Computed values

crystal	space group	system	functional	remark	result	experiment
trigonal platinum dibismuthide	P31m	under biaxial strain of -2% in the (0001) plane	r²SCAN	-	N(E) within ~0.2 eV of E_F 0.331 states/eV per atom	-
murashkoite (iron monophosphide)	-	-	PW91	doubtful	N(E) within ~0.2 eV of E_F 0.281 states/eV per atom	-
NbMoCN	P3m1	-	PET-MAD-S 1.6 (machine-learned potential)	-	ΔE_f -0.6 eV per atom	-
Ba3LaCr2O8	Amm2	-	r²SCAN	-	maximum atom-resolved spin moment 2.800 Bohr magnetons	-
In3PNSb	Imm2	-	MACE-MPA-0 (machine-learned potential)	-	K_0 66 GPa	-
InAu2Sb3	P3m1	-	rev-vdW-DF2	doubtful: it includes the strain energy of another functional's geometry	ΔE_f 0.1 eV per atom	-
TiBrCl	Imma	-	LDA	-	net magnetic moment μ 0.7 μB/atom	-
GeSb2SeTe3	-	atomically thin sheet	PW91	-	m_e* 0.10 mₑ	-
LaIrP	I4_1md	-	GGA-PBEsol	-	lowest zone-center optical phonon frequency (negative if imaginary) 82.43 cm⁻¹	-
h-boron nitride	-	uniaxial strain ∥ [1-100]: +1.5%	PBE0	-	theoretical minimum vertical band gap 5.498 eV	BN (hexagonal (layered), P63/mmc): smallest direct gap = 6.42 eV (film, 300 K, photocurrent excitation spectroscopy)
Ni6SbTe2	I4mm	-	LDA	-	unit-cell parameter a 3.739 angstrom; c 18.69 angstrom; volumetric mass density 9.270 g/cm3; mean nearest-neighbour distance 2.514 angstrom	-
Zn2AsI	R3m	-	PBE+D3(BJ)	without LO-TO splitting	highest phonon wavenumber at q = 0 (without LO–TO splitting) 261 cm⁻¹	-